First-principles data

When Th3Sn2 (space group P4/mbm) is calculated with DFT-PBE, the computed bandgap is 0.00 eV. When Na4O4Si (space group C2/c, #15) (start: r²SCAN) is calculated with GW (G0W0 from r2SCAN), the computed bandgap is 6.55 eV. When AsS3TlZn (space group Cmce, #64) is calculated with hybrid DFT (HSE06), the computed bandgap is 2.58 eV. When BeAl2O4 (space group Fd-3m) is calculated with DD-r2SCANH, the computed bandgap is 10.83 eV. When BeAl2O4 (Pnma) is measured, the band gap is 9.0 eV (single crystal, 300 K, estimate from VUV reflection and luminescence excitation spectra). We ran hybrid DFT (HSE06) on TaVO5 (space group Pnma) and found that its computed bandgap is 3.56 eV. We ran hybrid DFT (HSE06) on Br2O2TlY (space group P21/m, #11) and found that its computed bandgap is 2.89 eV. When AlLuO3 (space group P63/mmc, #194) is calculated with DD-r2SCANH with spin-orbit coupling, the computed bandgap is 6.76 eV. When CuNb3Os2Sn3 (space group Imm2, #44) is calculated with hybrid DFT (HSE06), the computed bandgap is 0.64 eV. We ran hybrid DFT (HSE06) on Ba2ClP7 (space group P21/m, #11) and found that its computed bandgap is 2.06 eV. We ran DD-RSH-CAM with spin-orbit coupling on Br6Cd2Pb (space group R-3m, #166) and found that its computed bandgap is 4.07 eV. When BiCl6Tl (space group C2, #5) is calculated with hybrid DFT (HSE06), the computed bandgap is 2.86 eV. When La2MoO12Te3 (space group Pnma, #62) is calculated with hybrid DFT (HSE06), the computed bandgap is 4.30 eV.